First-principles data

When La2GeBr2 in P-3m1 (+3.38% shear strain between [1-100] and [11-20]) is calculated with rev-vdW-DF2, the E_strain is 2.547 meV atom⁻¹ and the shear stress σs is 0.731 GPa.
When a 2D form of ZrSnSe₄ (-0.5% in-plane biaxial strain) is calculated with DFT (r2SCAN), the density of states N(E) averaged over approximately EF ± 0.2 eV is 0.133 states/eV per atom, the E_strain is 0.580 meV atom⁻¹ and the average in-plane stress (tensile positive) is -0.388 N/m.
We ran hybrid DFT (HSE06) on tetragonal YRh₂Al₂ in I4/mmm, #139 (constrained to the YCo₂Al₂ lattice) and found that its density of states N(E) averaged over approximately EF ± 0.2 eV is 0.445 states/eV per atom, its modulus of rigidity (Hill average) is 28.60 GPa, its Young's modulus E in the Hill approximation is 82.08 GPa, its C11 is 247.4 GPa, its C12 is 166.2 GPa and its C13 is 206.9 GPa.
When orthorhombic AgSbS₂ (silver antimony sulfide) in Pnma, #62 is calculated with rev-vdW-DF2, the strong-absorption edge at α = 10 × 10⁴ cm⁻¹ is 1.656 eV, the reflectivity R(λ = 589 nm) is 44.67 %, the refractive index at 589 nm is 4.551, the imaginary part of the refractive index at 589 nm is 1.446, the refractive index at 193 nm is 1.528 and the imaginary part of the refractive index at 193 nm is 1.735.
We ran hybrid DFT (HSE06) on RbLiPb2S3 in Cm and found that its calculated VBM–CBM gap is 2.20 eV.
When orthorhombic TiSi₂O₆ in C222, #21 is calculated with DFT (PBEsol), the directional harmonic mean hole mass ⟨1/mh*⟩⁻¹ is 2.112 m0.
When HfPdNi2Si4 in Pm (+1.2% uniaxial strain along [001]) is calculated with PET-OMat-S (machine-learned potential), the average volume per atom is 14.0 Å³ per atom.
We ran DFT (PBEsol) on monoclinic Ga₂Al₃P₅ in Cm, #8 and found that its average volume per atom is 20.3 Å³ per atom.
When VMo5 in Cmmm is calculated with DFT (r2SCAN), the lattice constant a is 4.419 Å, the cell parameter along the b axis is 9.374 Å, the lattice parameter c is 4.409 Å, the theoretical density is 9.651 g/cm3 and the mean nearest-neighbour (NN) spacing is 2.698 Å.
When hexagonal Ti₂Se in P6₃/mmc, #194 is calculated with DFT (PBEsol), the ΔEf is -0.78 eV/atom.
We ran DFT (LDA) on tetragonal Co₂ZrSi₂ in I4/mmm, #139 (under biaxial strain of +3% in the (100) plane) and found that its average volume per atom is 13.3 Å³ per atom.
We ran MACE-MPA-0 (machine-learned potential) on tetragonal MgSc₂HfO in P4/mmm, #123 and found that its lowest zone-center optical phonon frequency (negative if imaginary) is 137.7 1/cm.
We ran DFT (r2SCAN) on Ir7Co in Fm-3m and found that its C44 is 266.1 GPa, its largest on-site spin moment is 2.256 μ_B, its polycrystalline Poisson's ratio ν (Hill average) is 0.239, its polycrystalline longitudinal sound velocity is 5.555 km s⁻¹, its polycrystalline shear wave velocity is 3.255 km s⁻¹ and its Debye temperature from elastic constants is 446.4 K.
We ran SCAN+rVV10 on tetragonal NaBaAgTiS₄ in I4̄, #82 and found that its average volume per atom is 24.3 Å³ per atom.
When trigonal Sr₃NbFe₂Se₉ in P3̄m1, #164 is calculated with PBEsol+SOC, the magnetic moment is 0.42 μB per atom.
When Ba3V2O8 in R-3m (-2% biaxial strain in the (0001) plane) is calculated with evGW@r2SCAN, the calculated VBM–CBM gap is 7.22 eV. In the lab, unstrained Ba3V2O8 (R-3m) shows an optical gap of 3.57 eV (powder, diffuse reflectance edge).